DFT results

## PbCaNb2O6 (P4/mmm)
SevenNet-0 (machine-learned potential) results
elastic tensor component C44: 29.79 GPa

## SnPtS2Se2 (Pm)
MACE-MPA-0+D3(BJ) (machine-learned potential) results
E_form: -0.44 eV per atom

## ZrW2MoN4 (P2/m), (001) plane strained biaxially by -1%
PBE results
electronic density of states near the Fermi level (within about 0.2 eV): 0.404 states/eV per atom

## RbAgF3 (Pm-3m)
r2SCAN results
Poisson's ratio (Hill): 0.362
longitudinal wave velocity of the polycrystalline aggregate: 4.374 km/s
transverse elastic wave velocity in the polycrystal: 2.035 km/s
θD from the mean sound velocity: 268.2 K

## Mg3SSeTe (Imm2)
LAK results
remark: doubtful: it includes the strain energy of another functional's geometry
E_form: -1.32 eV per atom

## GaB3N2As2 (Pmm2)
optB86b-vdW results
remark: doubtful: the gap is so narrow that the bands may be inverted
CBM effective mass: 0.47 m_e

## PbGeSeTe (R3m)
B3LYP results
calculated min. direct gap: 1.270 eV

## CsCl-type nickel monoaluminide, (111) plane strained biaxially by -1.5%
PET-MAD-S 1.6 (machine-learned potential) results
E_strained − E_unstrained: 6.209 meV/atom
average in-plane stress (σxx + σyy)/2 (tensile > 0): -5.794 GPa

## PdNi3Ge2Si2 (Pm), external pressure of 3 GPa
LDA results
calculated band-gap energy: 0.00 eV

## sphalerite zinc telluride, (001) plane strained biaxially by +1.6%
GW (G0W0 from PBE) results
calculated band-gap energy: 2.10 eV
experimental value: unstrained ZnTe (F-43m): band gap 2.39 eV (2 K)

## Ni4PdCuSn2 (R-3m)
PBE results
cell volume per atom: 13.8 Å³/atom

## Nb2CN (I4/mmm)
r2SCAN results
cell volume per atom: 11.0 Å³/atom

## Li2TaNbO6 (R-3)
r2SCAN results
lowest Γ-point phonon frequency excluding acoustic modes (imaginary reported as negative): -114.6 1/cm
average high-frequency dielectric constant: 5.291
n_avg (long-wavelength limit, mean over directions): 2.300
optical anisotropy Δn (ne − no): 0.092

## YPdZnAl (F-43m), on the lattice of ScPdZnAl
PBE results
remark: without LO-TO splitting
maximum zone-center phonon frequency (no LO-TO splitting): 256 1/cm

## VMoSi4 (Cmmm)
PBEsol results
cell volume per atom: 12.9 Å³/atom

## CdZnTe2 (P3m1)
PBE+D3(BJ) results
calculated band-gap energy: 0.75 eV

## Cd2SeTe (R3m), -3% biaxial strain in the (0001) plane
PBEsol results
lowest Γ-point phonon frequency excluding acoustic modes (imaginary reported as negative): 27.29 1/cm

## KH2PO3S (Cm), (100) plane strained biaxially by +3%
PBE results
E_strained − E_unstrained: 2.337 meV/atom
average in-plane stress (σxx + σyy)/2 (tensile > 0): 0.765 GPa

## InGaO3 (P63/mmc), +1.6% biaxial strain in the (0001) plane
WC results
CBM effective mass: 0.16 m_e

## GaAlB2N4 (Cm)
MACE-MPA-0 (machine-learned potential) results
Voigt–Reuss–Hill shear modulus: 130.5 GPa
Young's modulus E in the Hill approximation: 328.1 GPa
Poisson's ratio (Hill): 0.257
Vickers hardness (empirical model): 19.71 GPa
longitudinal wave velocity of the polycrystalline aggregate: 9.623 km/s
transverse elastic wave velocity in the polycrystal: 5.504 km/s

## YScIn2N4 (R-3m)
PBEsol results
remark: doubtful
CBM effective mass: 0.20 m_e

## rutile WO2 (P42/mnm), -1.2% biaxial strain in the (001) plane
PET-OMAD-S (machine-learned potential) results
E_strained − E_unstrained: 5.925 meV/atom
average in-plane stress (σxx + σyy)/2 (tensile > 0): -6.947 GPa

## CuIn2O4 (Fd-3m)
rVV10 results
magnetic moment: 0.14 μB/atom

## copper cobalt tin selenide (Fmm2), [100]–[010] shear strain: +0.75%
WC results
magnetic moment: 0.00 μB/atom

## SiGe (P3m1), (0001) plane strained biaxially by +0.75%
GFN1-xTB (tight binding) results
remark: without LO-TO splitting
maximum zone-center phonon frequency (no LO-TO splitting): 384 1/cm
experimental value: Si0.5Ge0.5 (diamond-type random alloy, Fd-3m): highest zone-centre phonon 490 cm⁻¹ (film, 300 K, Raman scattering)

## zinc germanium nitride (R-3m)
LDA results
remark: without LO-TO splitting
maximum zone-center phonon frequency (no LO-TO splitting): 644 1/cm
experimental value: ZnGeN2 (Pna21): highest zone-centre phonon 785.9 cm⁻¹ (single crystal, polarized micro-Raman)

## gray antimony (Sb), +2% biaxial strain parallel to (0001), zero out-of-plane strain
PBE results
remark: doubtful
electronic density of states near the Fermi level (within about 0.2 eV): 0.053 states/eV per atom

## Au3Ag5 (Pm), +1% uniaxial strain along [100]
PBEsol results
electronic density of states near the Fermi level (within about 0.2 eV): 0.284 states/eV per atom
E_strained − E_unstrained: 0.448 meV/atom
stress along the uniaxial loading direction (positive for tension): 0.830 GPa

## ScPb2TaO6 (Pmm2)
PBEsol results
CBM effective mass: 0.32 m_e

## cubic perovskite YAlO3 (Pm-3m)
GW (G0W0 from PBE) results
calculated band-gap energy: 4.59 eV

## Ag5In3Sb4 (Pmm2), +3.6% shear strain between [001] and [010]
PET-OMat-S (machine-learned potential) results
E_strained − E_unstrained: 1.411 meV/atom
shearing stress (τ): 0.472 GPa

## SnTiO2 (P-6)
SevenNet-l3i5 (machine-learned potential) results
cell volume per atom: 14.6 Å³/atom